compound & symmetry & system & method & calculated bandgap [eV] & experimental value \\
\hline
Li2PTaO6 & R3 & - & DFT (LDA) & 3.60 & - \\
MgSn3O4 & P4mm & - & HSE06@PBE & 1.71 & - \\
MgAg2Cd & Fm-3m & - & vdW-DF-C09 & 0.00 & - \\
CrTaO4 (chromium tantalate) & Pmn2_1 & spins alternating (001) planes & r2SCANh & 1.99 & CrTaO4 (alloy, P42/mnm): band gap 2.82 eV (UV-vis diffuse reflectance) \\
InGa3As2Sb2 & Cmm2 & +2% biaxial strain in the (001) plane & DFT-PBE & 0.00 & - \\
GeSi3 & P2_1/m & - & DFT-HSE06 & 0.82 & - \\
VReS4 & - & sheet & DFT-r2SCAN & 1.17 & - \\
Mn4InAlC2 & P-6m2 & on the lattice of Ti4InAlC2 & DFT-PBEsol & 0.00 & - \\
K2SeBr6 (potassium hexabromoselenate) & Fm-3m & at 1 GPa & GLLB-SC & 2.78 & - \\
YIn4N5 & I4/mmm & on the lattice of YSc4N5 & AM05 & 0.46 & - \\
Ga3ScAl2N6 & P31m & +1% biaxial strain in the (0001) plane & GW (G₀W₀@PBE) & 3.70 & - \\
CrGa4 & Im-3m & - & DFT-r2SCAN & 0.00 & - \\
WO3 & P4/nmm & +1.6% biaxial strain in the (001) plane, other dimensions held & DFT (LDA) & 0.50 & WO3 (P21/c): band gap 2.8 eV (n-type) \\
SnSiO4 & Cmmm & -0.5% uniaxial strain along [100] & HSE06@PBE & 3.71 & - \\
GeS (germanium monosulfide) & R3m & +1.5% biaxial strain in the (0001) plane & DFT-PBE & 0.56 & unstrained GeS (Pnma): band gap 1.65 eV \\
Mg5ZnSe6 & C2/m & - & HSE06@PBE & 1.86 & - \\
In2GaAl2P5 & R3m & +2.4% uniaxial strain along [1-100] & DFT-PBEsol & 0.93 & - \\
Ti6O & P-31m & - & DFT (LDA) & 0.00 & - \\
Mg2PbAsBr3 & P4/mmm & - & DFT (LDA) & 0.00 & - \\
AsPSeTe2 & R3m & - & r2SCAN0 & 1.21 & - \\
AlNbO4 & P21/c & - & DFT-PBE & 1.69 & - \\
GeSi3O8 & P3 & - & DFT-PBE & 4.70 & - \\
CdO (cadmium oxide) & F-43m & - & AM05 & 0.00 & CdO (Fm-3m): optical gap 2.5 eV \\
Pb2SSe & - & 2D form, +2% uniaxial strain in its plane, at right angles to a shortest lattice vector & HSE06@PBE & 1.80 & - \\